Simulation summary

We ran GFN1-xTB (tight binding) on ordered Sn₀.₅Ge₀.₅ [No. 156] (-0.75% (112̄0) biaxial strain) and found that its mean atomic volume is 28.1 A^3/atom.
When RbK₂P [No. 225] is calculated with r2SCAN, the mean atomic volume is 31.8 A^3/atom.
We ran PBEsol on Rb₂SrOsO₆ [No. 225] and found that its mean atomic volume is 16.0 A^3/atom.
We ran MACE-MPA-0 (machine-learned potential) on Y₂Au₂Ga [No. 65] and found that its mean atomic volume is 22.8 A^3/atom.
When RuWCN [No. 38] is calculated with r2SCAN, the mean atomic volume is 10.4 A^3/atom.
When ordered Ti₂.₅Hf₀.₅Sb [No. 115] is calculated with HSE06, the mean atomic volume is 18.1 A^3/atom.
When CaHgBr₂ [No. 166] is calculated with r2SCAN+rVV10+SOC, the mean atomic volume is 34.2 A^3/atom.
We ran PET-MAD-S 1.6+D3(BJ) (machine-learned potential) on ordered AlAs₀.₄P₀.₆ [No. 160] and found that its mean atomic volume is 21.1 A^3/atom.
We ran PET-OMat-S (machine-learned potential) on Sc₃YO [No. 221] (under 0.5 GPa) and found that its mean atomic volume is 19.9 A^3/atom.
When rhombohedral potassium metaniobate is calculated with PBEsol, the mean atomic volume is 12.8 A^3/atom. Experiment gives KNbO3 (P4mm) a volume of 12.98 Å³/atom (diffraction).
We ran r2SCAN on Ti₅Pd [No. 65] (+3% uniaxial deformation along [100]) and found that its mean atomic volume is 16.6 A^3/atom.
When CV₂ [No. 164] (+1% uniaxial deformation along [0001]) is calculated with PBEsol, the mean atomic volume is 10.6 A^3/atom. When unstrained CV2 (Pbcn) is measured, the volume is 10.99 Å³/atom (diffraction).
We ran PET-MAD-S 1.6 (machine-learned potential) on MgGaTlSe₂Te₂ [No. 5] and found that its mean atomic volume is 30.8 A^3/atom.
We ran PBEsol on Sc4Au4CuAg3 [I4mm] and found that its mean atomic volume is 17.5 A^3/atom.
When Sc2GeS [I-42d] is calculated with PET-MAD-S 1.6 (machine-learned potential), the mean atomic volume is 26.8 A^3/atom.
We ran PET-OMat-S (machine-learned potential) on CaLa2Ir [R3m] (at 4 GPa) and found that its mean atomic volume is 32.6 A^3/atom.
We ran r2SCAN on ordered Zn₀.₂Hg₀.₈Se₀.₈Te₀.₂ [No. 119] and found that its mean atomic volume is 29.2 A^3/atom.
We ran rVV10 on CaNaSCl [No. 160] and found that its mean atomic volume is 24.3 A^3/atom.
We ran Stillinger-Weber (force field) on ordered CdS₀.₄Se₀.₄Te₀.₂ [No. 44] and found that its mean atomic volume is 27.6 A^3/atom.
When Al₂BP₂As [No. 156] (+0.5% (0001) biaxial strain) is calculated with r2SCAN, the mean atomic volume is 18.5 A^3/atom.
When CsBH₄ (cesium tetrahydridoborate) [No. 216] is calculated with PBEsol, the mean atomic volume is 15.6 A^3/atom.
When Al4GaN5 [Immm] is calculated with PET-MAD-S 1.6 (machine-learned potential), the mean atomic volume is 8.5 A^3/atom.
When ScPtPd₂ [No. 123] is calculated with SCAN, the mean atomic volume is 15.4 A^3/atom.
When NaTl₄Br₃I₂ [No. 12] is calculated with HSE06, the mean atomic volume is 39.5 A^3/atom.